DFT results

Compound & Space group & observed & Method & Result \\
\hline
KAlMo2O8 (potassium aluminium molybdate) & No. 164 & highest zone-centre phonon = 1003 cm⁻¹ (powder, 295 K, Raman spectroscopy) & r²SCAN & ω_max(Γ) without LO-TO splitting 1016 cm^-1; dominant Raman peak position (120–400 cm⁻¹ window) 376 cm^-1; Raman efficiency of the most intense line between 120 and 400 cm⁻¹ 170.2 10⁻⁹ per cm and steradian; total Raman scattering efficiency in the 120–400 cm⁻¹ range (excluding LO modes) 263.9 10⁻⁹ per cm and steradian; area of the dominant Raman band in the 120–400 cm⁻¹ window normalised to the whole-spectrum area 30 % \\
SbTe3 & No. 166 & - & optB86b-vdW & net magnetization 0.00 μB per atom \\
iron boride (Fe2B3) & No. 194 & - & r²SCAN & formation energy -0.04 eV atom⁻¹ \\
titanium tin oxide (TiSnO4) & No. 65 & - & HSE & net magnetization 0.00 μB per atom \\
α-anhydrous cadmium sulfate & - & - & DD-r2SCANH with spin-orbit coupling & minimum direct energy gap less the fundamental gap with the dielectric-dependent hybrid DD-r²SCANH 0.37 eV \\
sodium cobalt hydride (Na3CoH6) & No. 148 & - & HSE & calculated direct gap Eg^dir 4.44 eV \\
gamma-CuBr & F-43m & band gap = 3.0 eV & DD-r2SCANH with spin-orbit coupling & calculated band gap Eg 2.63 eV \\
K2LiBP2 & Immm & - & r2SCAN+rVV10 & formation energy -0.47 eV atom⁻¹ \\